{"compound": "AgCrS2", "space_group": "R3m", "experiment": "ordered moment = 2.66 μB (for Cr, at 1.5 K, by neutron diffraction, on a powder)", "method": "PBEsol", "directionally averaged hole effective mass (harmonic mean) [m_0]": 0.741, "largest local spin magnetic moment μ_spin [μB]": 2.831}
{"compound": "ordered PbHf0.5Ti0.5O3", "space_group": "I4mm", "system": "at 7.5 GPa", "method": "WC", "directionally averaged hole effective mass (harmonic mean) [m_0]": 0.466}
{"compound": "NaLi2Bi3S6", "space_group": "C2/m", "system": "+1.5% biaxial strain in the (010) plane", "method": "PBE+D4", "remark": "doubtful", "directionally averaged hole effective mass (harmonic mean) [m_0]": 0.900}
{"compound": "In6P5As", "space_group": "C222", "system": "-2.4% biaxial strain in the (001) plane", "method": "PBEsol", "directionally averaged hole effective mass (harmonic mean) [m_0]": 0.088, "E_strain [meV/atom]": 8.477, "average in-plane stress (σxx + σyy)/2 (tensile > 0) [GPa]": -2.223}
{"compound": "BaFCl", "space_group": "P4/nmm", "system": "on the lattice of PbFCl", "method": "PW91", "directionally averaged hole effective mass (harmonic mean) [m_0]": 1.430}
{"compound": "HfSi3O8", "space_group": "C2", "method": "r2SCAN+rVV10", "remark": "doubtful", "directionally averaged hole effective mass (harmonic mean) [m_0]": 2.250}
{"compound": "RuSbS", "space_group": "P21/c", "system": "-0.75% uniaxial strain along [010]", "method": "PBE", "directionally averaged hole effective mass (harmonic mean) [m_0]": 0.598}
{"compound": "CsScMo2O8", "space_group": "P-3m1", "system": "+0.5% uniaxial strain along [1-100]", "method": "PBE", "remark": "doubtful", "directionally averaged hole effective mass (harmonic mean) [m_0]": 3.561}
{"compound": "HfSnSiGeO8", "space_group": "I-4m2", "method": "LDA", "directionally averaged hole effective mass (harmonic mean) [m_0]": 2.090}
{"compound": "LiCaP", "space_group": "P-62m", "method": "r2SCAN+rVV10", "directionally averaged hole effective mass (harmonic mean) [m_0]": 0.353}
{"compound": "WMoS3Se", "space_group": "P3m1", "system": "+2.4% biaxial strain in the (0001) plane", "method": "PBEsol", "directionally averaged hole effective mass (harmonic mean) [m_0]": 0.667}
{"compound": "ordered Ge0.7Si0.3", "space_group": "R3m", "method": "PBE", "directionally averaged hole effective mass (harmonic mean) [m_0]": 0.071}